| compound | space group | system | functional | result | experimental value |
|---|---|---|---|---|---|
| hafnium palladium antimonide (Hf₂PdSb₃) | P4̄m2 | - | DFT (LDA) | average DOS within approximately ±0.2 eV of the Fermi level 0.533 states/eV per atom | - |
| lithium vanadium osmium germanide (LiVOsGe) | F4̄3m | - | SCAN | ΔH_f -0.5 eV per atom | - |
| FrCsAgGaCl6 | F-43m | on the lattice of FrCsAgInCl6 | DFT-r2SCAN | computed band gap E_g 1.7 eV | - |
| C54 TiSi2 | Fddd | -1% biaxial strain in the (010) plane | DFT (LDA) | mean atomic volume 13 Å3/atom | unstrained TiSi2 (Fddd): volume = 14.14 Å³/atom (diffraction) |
| Sr₂Cr₃As₂O₂ | I4̄m2 | - | DFT (LDA) | average DOS within approximately ±0.2 eV of the Fermi level 0.544 states/eV per atom; spin polarization near the Fermi level 40.12 %; maximum site-projected spin moment 3.077 Bohr magnetons | Sr2Cr3As2O2 (I4/mmm): ordered moment = 3.1 μB (for Cr, 4 K, neutron powder diffraction) |
| Ti-W-Al compound TiWAl | I4mm | - | DFT (LDA) | mean atomic volume 15 Å3/atom | - |
| tin cobalt germanide (SnCoGe) | F4̄3m | - | RPA@r2SCAN | ΔH_f 0.0 eV per atom | - |
| ordered Mg₀.₂₅Cd₀.₂₅Zn₀.₅O | I4̄2m | - | DD-PBE0 | computed E_g (direct) 2.643 eV | - |
| indium rhodium telluride (InRhTe₂) | R3̄m | - | DFT-PBEsol | density ρ 6.826 g/cm^3; mean nearest-neighbor separation 2.769 Å; unit-cell edge length a 3.766 Å; lattice constant c 28.11 Å; ⟨d_NN⟩ (In site, 2-fold coordination) 3.231 Å | - |
| copper cobalt hafnium selenide (Cu₂CoHfSe₄) | I4̄2m | - | DFT-r2SCAN | maximum site-projected spin moment 2.213 Bohr magnetons | - |
| TaTi3CN | Imm2 | - | DFT-r2SCAN | mean atomic volume 13 Å3/atom | - |
| strontium oxide (SrO₂) | Immm | under 10 GPa pressure | PET-MAD-S 1.6 (machine-learned potential) | mean atomic volume 14 Å3/atom | SrO2 (I4/mmm) at ambient pressure: volume = 13.76 Å³/atom (diffraction) |